DFT results

## InGa2P2As, (100)-oriented film, slab thickness of about 8 Å, indexed in the ordered cell, As atoms nearest the surface replaced with N
HSE06@PBE results
ionization potential: 5.7 eV

## GaSe, 2D sheet
GGA-PBE results
ionization potential: 5.8 eV

## w-AlN, (11-20) surface, 9.3 Å thick layer
HSE06@PBE results
ionization potential: 6.8 eV
lab value: AlN (P63mc): ionisation energy = 9.5 eV (air-exposed epitaxial film, unchanged after sputter and anneal, synchrotron ARUPS)

## ScVAs2Br2 [Pm, #6], 2D sheet, 1-layer
LDA results
remark: doubtful
ionization potential: 5.8 eV

## In4AlP2As3 [C2], (100) surface, 18.7 Å film
SCAN results
ionization potential: 4.6 eV

## CaH2 [Fm-3m, #225], (110) surface, 5.7 Å thick layer
HSE results
ionization potential: 3.7 eV

## HgSnCO [R3m, #160], (11-20) surface, 14.5 Å thick layer
r²SCAN results
ionization potential: 5.5 eV

## 12R-PbI2 [R-3m, #166], 2D sheet, 1-layer
LAK results
ionization potential: 6.6 eV

## ZrGeO4 [I41/a, #88], (001) surface, 13.2 Å thick layer
GGA-PBE results
ionization potential: 7.5 eV

## NaSbO2 [C2/c, #15], (001) surface, 6.6 Å thick layer
vdW-DF-cx results
ionization potential: 4.7 eV

## Ga2AlAs3 [P3m1], (11-20) surface, 4.0 Å film
GGA-PBEsol results
ionization potential: 5.4 eV

## Mg2CdZnO4 [P4mm, #99], (110) surface, 8.8 Å thick layer
GGA-PBEsol results
ionization potential: 4.8 eV

## rocksalt SrO [Fm-3m, #225], (110) surface, 9.0 Å thick layer
r²SCAN results
ionization potential: 3.1 eV

## skippenite (Bi2Se2Te) [R-3m], sheet, 1 layer
r2SCAN+D4 results
ionization potential: 6.2 eV

## CdZn2Se3 [P3m1, #156], (11-20) surface, 4.0 Å thick layer
HSE06@PBE results
ionization potential: 6.4 eV

## Ga3PAsSb [P3m1, #156], (11-20) surface, 6.2 Å thick layer
GGA-PBE results
ionization potential: 5.0 eV

## HfTiO4 [Pmn21, #31], (100) surface, 3.9 Å thick layer
GGA-PBEsol results
ionization potential: 7.6 eV

## BiSbSeTe2, 2D sheet
GGA-PBE results
ionization potential: 5.3 eV

## WSSe, 2D sheet
GGA-PBEsol results
remark: doubtful
ionization potential: 5.8 eV

## GeSb2SeTe3, 2D sheet
r²SCAN results
remark: doubtful
ionization potential: 6.0 eV

## zincblende GaP, (110) surface, 11.7 Å thick layer
GGA-PBE results
ionization potential: 5.3 eV
lab value: ionisation energy = 6.01 eV ((110) face)

## InAlPSb [R3m, #160], (11-20) surface, 4.3 Å thick layer
r²SCAN results
ionization potential: 5.5 eV

## Cd4SSeTe2 [R3m, #160], (11-20) surface, 11.0 Å thick layer
HSE results
ionization potential: 5.9 eV

## Ta2O5 [Cmmm], (010) surface, 19.7 Å film
RPBE results
ionization potential: 5.3 eV